Calculated properties

Calculations on Ce3Co8P6 [Amm2] with DFT (r2SCAN) (remark: the magnetic order is undecided) yield a net moment of 0.2 μB per atom.
Calculations on pyrochlore Lu2V2O7 [Fd-3m, #227] with r2SCAN+U+rVV10 fit to orders yield a magnon bandwidth by the fit to orders of 59 meV, a Curie-Weiss temperature by the fit to orders of 86 K and a spin-wave stiffness by the fit to orders of 103 meV Å². In the lab, Lu2V2O7 (Fd-3m) shows a Curie-Weiss temperature of 97.4 K (from the high-temperature magnetic susceptibility, on a powder).
With r2SCAN+rVV10, we obtain for CsAgZrSe3 [Cmcm, #63] a calculated band gap of 0.6 eV.
With the filling of voids (a learned potential's choice of filling), we obtain for LaPdAl2 [Cmcm] (element: H) a H atoms taken up per formula unit of 2.
With DFT-PBE, we obtain for CsGeF5 [C2221, #20] an energy of formation of -2.6 eV per atom.
With DFT (r2SCAN), we obtain for Ti8NbC [R-3m] a volume of 16 Å³ per atom.
Calculations on Mn2VO5 [C2/c, #15] with r2SCAN+U yield a largest atomic moment of 4.11 μB, a magnetisation of 0.00 T and a lead of parallel spins over the best other order of -12.5 meV per magnetic atom.
With r2SCAN+U, we obtain for CuNiO2 [C2/m] an energy of formation of -1.0 eV per atom.
With r2SCAN+rVV10, we obtain for TeO2 [P-421m, #113] a volume of 17 Å³ per atom. Experimentally, TeO2 (P41212) has a volume of 14.66 Å³/atom (diffraction).
With DFT (r2SCAN), we obtain for SrSO4 [I41/amd, #141] a volume of 14 Å³ per atom. As measured, SrSO4 (Pnma) has a volume of 12.83 Å³/atom (diffraction).
With r2SCAN+rVV10, we obtain for Lu3H2Te3F [P-62m, #189] a density of 9.15 g/cm³, an energy above competing phases of 42 meV/atom and a cohesive energy of 4.71 eV/atom.
Calculations on PrBe2Si2 [I4/mmm] with DFT-PBE yield an energy of formation of -0.3 eV per atom.
With DFT (r2SCAN), we obtain for KBiS2 [R-3m, #166] a density of 4.75 g/cm³, an energy above competing phases of -68 meV/atom and a cohesive energy of 3.19 eV/atom.
Calculations on Ba2PdO2F2 [I4/mmm, #139] with DFT (r2SCAN) yield a volume of 17 Å³ per atom. In the lab, it shows a volume of 17.19 Å³/atom (diffraction).
Calculations on Y4CI5 [C2/m, #12] with r2SCAN+D4 yield a net moment of 0.0 μB per atom.
Calculations on alpha-Al2O3 [R-3c] with r2SCAN0 yield a net moment of 0.0 μB per atom.